DFT results

Within r²SCAN+U, LiV$_{2}$O$_{4}$ (#18) is found to have a calculated VBM–CBM gap of 0.00 eV.
Ti$_{2}$CBr$_{2}$ (#166) was studied in r²SCAN+D3, where its calculated VBM–CBM gap equals 0.00 eV.
Within DFT-HSE06, RbAuI$_{3}$ (#12) is found to have a calculated VBM–CBM gap of 0.87 eV. Experimentally, it has a band gap of 1.11 eV (distorted double perovskite, monoclinic, powder absorption spectroscopy).
Within DFT-HSE06, HgTaNbO$_{6}$ (#7) is found to have a calculated VBM–CBM gap of 4.53 eV.
Within DFT-HSE06, NaSrTaO$_{4}$ (#129) is found to have a calculated VBM–CBM gap of 3.61 eV.
Na$_{2}$MgBeF$_{6}$ (#225) was studied in DFT-r2SCAN, where its calculated VBM–CBM gap equals 7.75 eV.
C$_{2}$H$_{4}$O$_{3}$Se (#2) was studied in r²SCAN+D4, where its calculated VBM–CBM gap equals 3.96 eV.
Within r²SCAN+rVV10, 2-manganese tetraphosphide is found to have a calculated VBM–CBM gap of 0.64 eV. Experiment gives MnP4 (monoclinic 8-layer (8L), C2/c) a band gap of 0.28 eV (single crystal, thermal gap, twice the resistivity activation energy, resistivity vs temperature).